{"formula": "Sr2PdNiAs4", "sg": "Amm2", "case": "(110) surface, 7.8 Å film", "xc": "hybrid DFT (HSE06)", "remark": "doubtful: it includes the strain energy of another functional's geometry", "surface energy per unit area [J/m2]": 0.70}
{"formula": "Zr₄N₅", "case": "thin film exposing the (100) face, about 11 Å thick, with C for the outermost N", "xc": "DFT (r2SCAN)", "electronic DOS in a window of about ±0.2 eV centered on the Fermi energy [states/eV per atom]": 0.142}
{"formula": "Pd₄Se₇S", "sg": "P3m1", "xc": "PET-OMat-S (machine-learned potential)", "remark": "doubtful: it includes the strain energy of another functional's geometry", "ΔHf [eV/atom]": -0.27}
{"formula": "MgCd₅Te₆", "sg": "P-4m2", "case": "Te-site Se (Se(Te)) (site 1 of 3), 1 in 12", "xc": "DFT (r2SCAN)", "substitutional energy [eV]": -0.31}
{"formula": "Mo₂IrRh", "sg": "Pmm2", "case": "neutral Mo on the Rh site (Mo(Rh)), 32-atom cell", "xc": "DFT (LDA)", "electronic DOS in a window of about ±0.4 eV centered on the Fermi energy [states/eV per atom]": 0.827}
{"formula": "HfWSi₂C₄", "sg": "P3m1", "xc": "DFT (r2SCAN)", "lattice parameter along the a axis [Å]": 3.207, "c-axis length [Å]": 11.02}
{"formula": "FeGaAl", "sg": "I4mm", "xc": "DFT (r2SCAN)", "lattice parameter along the a axis [Å]": 3.014, "c-axis length [Å]": 8.262, "crystallographic density Dx [g/cm³]": 6.751, "mean nearest-neighbour (NN) spacing [Å]": 2.490, "shortest interatomic distance [Å]": 2.485}
{"formula": "BaMoO₄", "sg": "P2₁/m", "case": "(100) facet, 13.8 Å film", "xc": "DFT (r2SCAN)", "surface energy per unit area [J/m2]": 0.38}
{"formula": "ScCu3Ga2", "sg": "P63/mmc", "case": "neutral Ga interstitial, 36-atom cell", "xc": "DFT (PBEsol)", "electronic DOS in a window of about ±0.4 eV centered on the Fermi energy [states/eV per atom]": 0.335}
{"formula": "InGa3N4", "sg": "I-42m", "case": "(100) surface, 4.6 Å film", "xc": "hybrid DFT (HSE06)", "calculated energy gap [eV]": 1.35, "measured": "In0.25Ga0.75N (alloy, wurtzite, P63mc): band gap 2.71 eV (film, spectroscopic ellipsometry)"}
{"formula": "CoPTe", "sg": "P21/c", "case": "(010) surface, 11.5 Å film", "xc": "hybrid DFT (HSE06)", "IP [eV]": 4.79}
{"formula": "MnFe₂Ni₂", "sg": "R-3m", "case": "Fe-site Ga (Ga(Fe)), 1 in 14", "xc": "hybrid DFT (HSE06)", "electronic DOS in a window of about ±0.4 eV centered on the Fermi energy [states/eV per atom]": 0.266, "spin polarization near the Fermi level [%]": -12.10, "net magnetic moment of the simulation cell (spin only) [μB]": 79.49, "largest atomic spin magnetic moment [μB]": 4.040}
{"formula": "Zr₂Pt₂Ga", "sg": "C2/c", "case": "(010) facet, 11.2 Å film", "xc": "DFT (r2SCAN)", "electronic DOS in a window of about ±0.2 eV centered on the Fermi energy [states/eV per atom]": 0.746}
{"formula": "BaPt₂Au₃", "sg": "P6/mmm", "xc": "DFT (PBEsol)", "remark": "doubtful", "electronic DOS in a window of about ±0.4 eV centered on the Fermi energy [states/eV per atom]": 0.399}
{"formula": "MnBe₃Se₄", "sg": "P-43m", "xc": "SevenNet-l3i5 (machine-learned potential)", "remark": "not the ground state", "G_Hill [GPa]": 32.32, "polycrystalline Young's modulus (Hill) [GPa]": 83.86, "maximum zone-centre vibrational frequency of the computational cell [cm-1]": 485.9, "energy of mixing ΔE_mix (reference states: BeSe and MnSe, both in space group F-43m) [meV atom⁻¹]": 25.65, "polycrystalline Poisson's ratio ν (Hill average)": 0.297, "longitudinal sound velocity vl (polycrystalline) [km s⁻¹]": 5.166}
{"formula": "CrFeNi₆", "sg": "P4/mmm", "case": "Ni-site Au (Au(Ni)) (next to 2 Cr, 2 Fe and 8 Ni), 1 in 24", "xc": "GAM", "remark": "doubtful: it includes the strain energy of another functional's geometry", "substitutional energy [eV]": 0.72}